Calculated properties

BiSbSe$_{4}$ (space group P-1, #2) by PET-OMAD-S+D3(BJ) (machine-learned potential) -> volume per atom 26 A^3/atom
K2BaIrO5 (space group Immm), at 6 GPa by DFT-r2SCAN -> volume per atom 15 A^3/atom
CdPb4SeTe4 (space group Imm2) by DFT (LDA) -> volume per atom 31 A^3/atom
Cr$_{3}$PtN (chromium platinum nitride) (space group P-4m2, #115) by DFT-PBEsol -> volume per atom 11 A^3/atom
Ba2FeNbO6 (space group P4/mmm), P4/mmm order with 67% unlike pairs by DFT-PBEsol -> volume per atom 13 A^3/atom
Y$_{2}$BiTe (yttrium bismuth telluride) (space group R-3m, #166) by DFT-PBEsol -> volume per atom 29 A^3/atom
Ge$_{2}$CdBr$_{6}$ (space group P-31m, #162) by r2SCAN+rVV10 -> volume per atom 29 A^3/atom
intermetallic Cr$_{3}$Mn$_{4}$ (space group I4/mmm, #139) by DFT-r2SCAN -> volume per atom 11 A^3/atom
K$_{2}$Ga$_{2}$As$_{3}$ (potassium gallium arsenide) (space group P2$_{1}$/c, #14), +0.75% strain applied along the [100] axis by DFT-HSE06 -> volume per atom 27 A^3/atom [observed: unstrained K2Ga2As3 (P21/c): volume 25.95 Å³/atom (diffraction)]
In$_{2}$SnGeS$_{4}$ (space group P2/m, #10) by DFT-PBEsol -> volume per atom 22 A^3/atom
Nb$_{2}$GaC MAX phase by PET-OMAD-S (machine-learned potential) -> volume per atom 14 A^3/atom
CaZn$_{3}$O$_{4}$ (calcium zinc oxide) (space group P1, #1), P1-ordered, unlike-pair fraction 42% by DFT-PBEsol -> volume per atom 13 A^3/atom
C$_{4}$H$_{8}$N$_{2}$OS (space group P2$_{1}$/c, #14) by PET-OMAD-S+D3(BJ) (machine-learned potential) (remark: doubtful: it relaxed to a cell whose proportions differ from the given one's by over 8%) -> volume per atom 9 A^3/atom [observed: volume 10.29 Å³/atom (298 K, diffraction)]
intermetallic CsRbAgBi (space group Amm2, #38) by DFT-PBEsol -> volume per atom 40 A^3/atom
Bi2GeO5 (space group Cmc21), -3.6% uniaxial strain along [010] by MACE-MPA-0 (machine-learned potential) -> volume per atom 15 A^3/atom [observed: unstrained Bi2GeO5 (Cmc21): volume 14.46 Å³/atom (diffraction)]
wurtzite AlAs (space group P63mc), +2% uniaxial strain along [0001] by rVV10 -> volume per atom 24 A^3/atom [observed: unstrained AlAs (F-43m): volume 22.67 Å³/atom (diffraction)]
Ti$_{3}$ZrBi$_{2}$P$_{2}$ (titanium zirconium bismuth phosphide) (space group P-6m2, #187) by MACE-MPA-0 (machine-learned potential) -> volume per atom 20 A^3/atom
bcc Rb by vdW-DF -> volume per atom 76 A^3/atom [observed: volume 88.14 Å³/atom (77 K, diffraction)]
orthorhombic perovskite MgTiO$_{3}$ (space group Pnma, #62) by DFT-r2SCAN -> volume per atom 10 A^3/atom [observed: MgTiO3 (R-3): volume 10.25 Å³/atom (diffraction)]
PtIrGeSi (space group Pm, #6), (010) in-plane biaxial strain of +0.75% by DFT-PBEsol -> volume per atom 15 A^3/atom
HfS3 (space group P21/m) by PET-OMAD-S+D3(BJ) (machine-learned potential) -> volume per atom 19 A^3/atom
Mn$_{3}$ZnC$_{2}$ (manganese zinc carbide) (space group P6$_{3}$/mmc, #194), ferromagnetically ordered by DFT-PBEsol -> volume per atom 10 A^3/atom
intermetallic LiCuAg$_{3}$Zn$_{4}$ (space group Imm2, #44), (010) in-plane biaxial strain of +1% by GAM -> volume per atom 16 A^3/atom
InAl$_{3}$PAs$_{3}$ (space group Pmm2, #25), -1.6% strain applied along the [001] axis by MACE-MPA-0+D3(BJ) (machine-learned potential) -> volume per atom 23 A^3/atom